Calculated properties

Task: estimate the GFN1-xTB (tight binding) result for B3AlP3As in Pmm2.
Answer: GH 75.10 GPa, VRH Young's modulus 188.2 GPa, Poisson's ratio νH in the Hill approximation 0.253, empirical-model Hv 11.34 GPa, polycrystalline longitudinal elastic wave velocity vl 8.295 km s⁻¹ and transverse acoustic velocity vT in polycrystalline form 4.770 km s⁻¹

Q: What does HSE06 give for Al3AsInP3 in #156?
A: The volume per atom is 22 Å³ per atom.

Q: What does PET-MAD-S 1.6 (machine-learned potential) give for Hf2Se3 in R-3?
A: The K0 is 75 GPa.

Task: estimate the GFN1-xTB (tight binding) result for Rh in R-3m (at 4.5 GPa).
Answer: volume per atom 14 Å³ per atom
Measurements on Rh (Fm-3m) at ambient pressure find a volume of 13.75 Å³/atom (diffraction).